Within DFT-LDA, In2Ga3AlAs6 [Cm, no. 8] is found to have a cell volume per atom of 24 Å^3/atom.
As2FeAlO6 [R3m, no. 160] was studied in GGA-PBE, where its cell volume per atom equals 13 Å^3/atom.
BaMgBO3F [P-6, no. 174] was studied in LDA+U, where its cell volume per atom equals 13 Å^3/atom.
potassium aluminum molybdate [P-3m1, no. 164] was studied in MACE-MPA-0 (machine-learned potential), where its cell volume per atom equals 17 Å^3/atom.
B11 ZrAg [P4/nmm] was studied in r2SCAN meta-GGA, where its cell volume per atom equals 20 Å^3/atom. As measured, ZrAg (P4/nmm) has a volume of 19.85 Å³/atom (diffraction).
Within GGA-PBEsol, zinc-blende ZnS [F-43m] is found to have a cell volume per atom of 19 Å^3/atom. In experiments on ZnS (F-43m), the volume is 19.09 Å³/atom (diffraction).
rutile magnesium fluoride was studied in r2SCAN+D4, where its cell volume per atom equals 11 Å^3/atom. As measured, it has a volume of 10.73 Å³/atom (diffraction).
HfTaTe4 [P2/m, no. 10] was studied in rev-vdW-DF2, where its cell volume per atom equals 28 Å^3/atom.
CeAgSb2 [P4/nmm, no. 129] was studied in PET-OMat-S (machine-learned potential), where its cell volume per atom equals 26 Å^3/atom. Experimentally, CeAgSb2 (P4/nmm) has a volume of 25.53 Å³/atom (diffraction).
FeCo2Ni [R3m, no. 160] was studied in EAM (force field), where its cell volume per atom equals 11 Å^3/atom.
Within GGA-PBE, Ti3CoNi2GeSi2 [Pm, no. 6] is found to have a cell volume per atom of 13 Å^3/atom.
Within GGA-PBE, AuCu I is found to have a cell volume per atom of 15 Å^3/atom. When it is measured, the volume is 14.39 Å³/atom (diffraction).
InSbSe3 [R3m, no. 160] was studied in PET-MAD-S 1.6+D3(BJ) (machine-learned potential), where its cell volume per atom equals 26 Å^3/atom.
ordered LaPd2As0.5P1.5 [Amm2, no. 38] was studied in SevenNet-0 (machine-learned potential), where its cell volume per atom equals 18 Å^3/atom.
GaAlWO6 [P-421m, no. 113] was studied in GGA-PBE, where its cell volume per atom equals 10 Å^3/atom.
ordered Na3.5Li0.5B2O5 [P1, no. 1] was studied in MACE-MPA-0 (machine-learned potential), where its cell volume per atom equals 12 Å^3/atom.
β-indium monoselenide was studied in r2SCAN+rVV10, where its cell volume per atom equals 30 Å^3/atom.
Within GGA-PBEsol, A-type scandia is found to have a cell volume per atom of 11 Å^3/atom. Experimentally, Sc2O3 (Ia-3) has a volume of 11.96 Å³/atom (diffraction).
ScGa3O6 [R3, no. 146] was studied in MACE-MPA-0 (machine-learned potential), where its cell volume per atom equals 10 Å^3/atom.
silicon-II was studied in DFT-LDA, where its cell volume per atom equals 15 Å^3/atom. Experiment gives Si (Fd-3m) a volume of 20.02 Å³/atom (298 K, diffraction).
ZrSi3O8 [Fmm2, no. 42] was studied in rigid-ion Morse (force field), where its cell volume per atom equals 21 Å^3/atom.
TiGeSi2O8 [C2, no. 5] was studied in MACE-MPA-0 (machine-learned potential), where its cell volume per atom equals 17 Å^3/atom.
Within r2SCAN meta-GGA, Sr4H7F [P-43m, no. 215] is found to have a cell volume per atom of 17 Å^3/atom.
CaMg9Co2 [P6/mmm, no. 191] was studied in GGA-PBEsol, where its cell volume per atom equals 22 Å^3/atom.